Computed values

MgFe47Ge16 (space group I4/mmm) by DFT (r2SCAN) → shear modulus 72 GPa, Young's modulus 188 GPa
HfZr4C4 (space group I4/m) by DFT (r2SCAN) → volume 14.5 Å³/atom
Ce4Sn3O4 (space group Amm2) by DFT (r2SCAN) → largest atomic moment 0.86 μB, magnetisation 0.00 T, size of the spin polarisation at Fermi level 0.00 %, lead of parallel spins over the best other order -5 meV per magnetic atom
Ca2IrB(01-18) surface (space group R3m) by r2SCAN+rVV10 → surface energy 1.07 J/m2
CaMg15Zn16S32 (space group I-4m2) by r2SCANh → net magnetic moment 0.00 μB/atom
AgCd2GaS4 (space group Pmn21) by DD-r2SCANH with spin-orbit coupling → excess of the least direct gap over the band gap by DD-r2SCANH 0.00 eV
ScAlCO (space group R-3m) by r2SCAN+rVV10 → density 3.60 g/cm³, energy above competing phases 14 meV/atom, cohesive energy 6.57 eV/atom
ordered Bi2Te2.5S0.5 (space group Cm) by r2SCAN+D4 → density 7.35 g/cm³, energy above competing phases 28 meV/atom
zinc-blende GeSi (space group F-43m) by HSE06 with spin-orbit coupling where it matters, averaged at 300 K, over all directions → mean hole mass in HSE06 0.31 mₑ
Hf11N12 (space group P-1), Cl at infinite dilution by DFT (r2SCAN) → heat of solution of Cl on N's site 1.57 eV, heat of solution of Cl on N's site at saturation 4.12 eV, change of volume by one atom of Cl on N's site 5.4 Å³
Sc3SnB(310) surface (space group Pm-3m) by DFT (r2SCAN) → surface energy 1.69 J/m2
δ-GaSe (space group P63mc) by r2SCAN+D4 → volume 24.7 Å³/atom; vs experiment: volume 24.41 Å³/atom (diffraction)
MnFeNb4O12 (space group P21212) by r2SCAN+U → net magnetic moment 0.00 μB/atom
Pr2Mn4Co13 (space group R3m), no spin by DFT (r2SCAN) → density 9.03 g/cm³, states at Fermi level 1.61 per eV per atom
SrBe3O4 (space group P-62c) by an optimally tuned hybrid with spin-orbit coupling → calculated band gap 7.17 eV
cubic boron nitride(110) surface, another cut by DFT (r2SCAN) → surface energy 2.98 J/m2